Simulation summary

According to r2SCAN+D3(BJ), chalcopyrite silver thiogallate has an atomic volume of 21.2 Å^3/atom. When it is measured, the volume is 21.15 Å³/atom (diffraction).

At the GGA-PBEsol level, CuTi2Sb2P (space group Cm) shows an atomic volume of 17.5 Å^3/atom.

According to r²SCAN, cubic ordered VGe0.25Sn0.75 (space group P-43m, no. 215) (remark: not the ground state) has an atomic volume of 29.1 Å^3/atom.

According to DFT-LDA, rhombohedral Hf3ON (space group R3m, no. 160) has an atomic volume of 13.3 Å^3/atom.

According to N12, hexagonal TaCu5 (space group P-62m, no. 189) has an atomic volume of 12.7 Å^3/atom.

According to r²SCAN, rhombohedral Ca2MgN6C6O6 (space group R-3, no. 148) has an atomic volume of 10.0 Å^3/atom.

At the HSE06+D3(BJ) level, triclinic ZrAuCl6 (space group P-1, no. 2) (biaxially strained by -1% in the (010) plane) shows an atomic volume of 24.3 Å^3/atom.

At the DFT-LDA level, trigonal LaY2LuO6 (space group P3m1, no. 156) shows an atomic volume of 13.3 Å^3/atom.

According to GGA-PBEsol, tetragonal ScRhZn2 (space group I4/mmm, no. 139) has an atomic volume of 14.9 Å^3/atom.

At the PET-OMat-S (machine-learned potential) level, La6AsP3Se2 (space group C2) (+0.8% biaxial strain in the (100) plane) shows an atomic volume of 28.4 Å^3/atom.

According to PET-OMat-S (machine-learned potential), monoclinic CsAgAu2Se2 (space group C2/m, no. 12) has an atomic volume of 35.1 Å^3/atom.

At the HSE level, orthorhombic Au4InSn3 (space group Pmm2, no. 25) shows an atomic volume of 22.6 Å^3/atom.